Calculated properties

Y2Ni4CuP3 in No. 115, neutral V_{Cu} defect, 40-atom simulation cell; DFT-PBEsol; density of states within about 0.4 eV of the Fermi level 0.517 states/eV per atom
ordered In0.25Al0.375Ga0.375Te0.5S0.5 in No. 8; DFT (LDA); theoretical band gap 0.00 eV
Y6CoCu5 in C2/m, Au substituting for Cu (site 2 of 3), 1 in 10; DFT-PBEsol; substitution energy -1.21 eV
CN in No. 58, (010) slab, 13.2 Å thick; r²SCAN+D3(BJ) (remark: doubtful); work function 4.46 eV
Ge2Si in No. 157, neutral V_{Ge} defect (next to 4 Ge), 36-atom simulation cell; DFT-HSE06 (remark: doubtful); net spin moment of the cell 0.000 μB
SrMoWS6 in No. 5; DFT-r2SCAN; density 4.343 g/cm³; mean distance to the nearest neighbour 2.395 Å; mean distance from W to its 7 nearest neighbours 2.463 Å; mean distance from Mo to its 7 nearest neighbours 2.472 Å
BaSbSe2F in No. 14; SevenNet-0+D3(BJ) (machine-learned potential); formation energy -1.77 eV per atom
ordered Hf0.5Zr1.5SnS2Se4 in No. 8; rev-vdW-DF2; energy of mixing from Hf2SnS2Se4 and Zr2SnS2Se4 in the P3m1 structure 1.052 meV/atom
ordered In0.875Ga0.125P0.125As0.875 in No. 1, neutral V_{In} defect (site 2 of 7), 32-atom cell, μi = μi(pure element); r²SCAN+rVV10 (remark: doubtful: it includes the strain energy of another functional's geometry); formation energy 3.71 eV
SrGaSi in P-6m2; TASK; density of states within about 0.2 eV of the Fermi level 0.283 states/eV per atom; mean Fermi velocity 7.217 10⁵ m/s
ordered Mg0.25Zn0.5Hg0.25S0.25Se0.75 in No. 6; DFT-HSE06; theoretical band gap 1.73 eV
Ba3SrNb2O9 in P-3m1, Si substituting for O (6-fold site), 1 in 18; BLYP (remark: doubtful: the moment doesn't fit the electron count, so bands are partly filled on this k-mesh); net spin moment of the cell 0.625 μB; largest spin moment on one atom 0.145 μB
ordered HfZrMo0.25W0.75Ir in No. 215; DFT-r2SCAN; density of states within about 0.4 eV of the Fermi level 0.786 states/eV per atom; energy of mixing from HfZrMoIr and HfZrWIr in the F-43m structure 0.360 meV/atom
CaSnN2 in No. 122, C_{N} defect, 1 of 16 replaced; DFT-HSE06; theoretical widest gap near the Fermi level 1.742 eV; theoretical gap between filled and empty levels 1.742 eV; net spin moment of the cell 1 μB; largest spin moment on one atom 0.557 μB [experiment: undoped CaSnN2 (R-3m): band gap 2.3 eV (UV-vis diffuse reflectance)]
YPd4Zn8 in C2/m, neutral Zn vacancy (site 2 of 4), 26-atom cell, from the pure elements; r²SCAN+rVV10; formation energy 1.05 eV
IrCu3Al6, slab model of the (11-20) surface, about 8 Å thick, with titanium in place of the outermost aluminum; DFT (LDA); density of states within about 0.2 eV of the Fermi level 0.900 states/eV per atom; largest spin moment on one atom 0.012 μB
stannite Cu2HgSiTe4, Pb_{Cu} defect, 1 of 10 replaced; DFT (LDA); theoretical gap between filled and empty levels 0.000 eV
Sc8P4Se3S in Fmm2; DFT-PBEsol; formation energy -1.73 eV per atom
SrCa3Rh in No. 2, (001) slab, 7.0 Å thick; DFT-r2SCAN; mean distance to the nearest neighbour 2.711 Å; distance between the film's outermost nuclei 6.719 Å; shortest distance between two atoms 2.620 Å
NiZnAs in P4/nmm, (001) surface, 5.5 Å film; OFR2; work function 4.61 eV
TaWN in No. 156, (11-20) slab, 7.6 Å thick; DFT-PBEsol; surface energy 2.64 J/m²
BaMgAg in No. 62, (001) slab, 9.0 Å thick; DFT-r2SCAN; mean distance to the nearest neighbour 2.980 Å; distance between the film's outermost nuclei 8.381 Å; shortest distance between two atoms 2.764 Å
Ga2SiSe in No. 122, (110) slab, 8.0 Å thick; DFT-r2SCAN; ionization potential 5.23 eV
Sr5Tl3 in No. 69, Cd_{Tl} defect (10-fold site), 1 of 12 replaced; DFT-HSE06; substitution energy 0.45 eV
TiTa2NbC4 in P4/mmm, neutral Nb-on-Ta antisite, 32-atom cell; DFT-r2SCAN; density of states within about 0.4 eV of the Fermi level 0.310 states/eV per atom
Ag7Cu2 in R-3, (10-11) surface, 8.3 Å film; DFT-r2SCAN; surface energy 1.13 J/m²
Ba3Mg2 in No. 123, (101) slab, 8.4 Å thick; DFT-HSE06 (remark: doubtful); density of states within about 0.2 eV of the Fermi level 1.004 states/eV per atom
AgBC4N4 in No. 215, Ga_{N} defect, 1 of 16 replaced; DFT-HSE06; theoretical widest gap near the Fermi level 2.989 eV; theoretical gap between filled and empty levels 2.989 eV; net spin moment of the cell 2 μB; largest spin moment on one atom 0.790 μB
NaAuI3 in No. 12, (100) slab, 11.0 Å thick; DFT-r2SCAN; electron affinity 5.28 eV
spinel Lu2FeS4, Se_{S} defect, 1 of 16 replaced; DFT-r2SCAN (remark: doubtful: the cell isn't fully relaxed); density of states within about 0.4 eV of the Fermi level 0.155 states/eV per atom; spin polarisation near the Fermi level -99.42 %; net spin moment of the cell 16 μB; largest spin moment on one atom 3.495 μB
RbAgBr3 in No. 87, neutral V_{Ag} defect (site 2 of 2), 30-atom cell, μi = μi(pure element); TM (remark: doubtful: it includes the strain energy of another functional's geometry); formation energy 1.31 eV
Hf2Pd9Bi in No. 123, neutral V_{Pd} defect (site 3 of 4), 24-atom cell, μi = μi(pure element); DFT-PBEsol; formation energy 2.42 eV